| crystal | symmetry | measured | method | volume [Å³/atom] |
|---|---|---|---|---|
| BaCaZr2O6 | I-42m | - | rigid-ion Morse (force field) | 14.0 |
| CsHgAs3O6 | R3 | - | GGA-PBEsol | 20.0 |
| GaAl3N4 | Cc | - | r²SCAN | 10.7 |
| CoCO3 | R-3c | volume = 9.37 Å³/atom (diffraction) | GGA-PBE | 9.5 |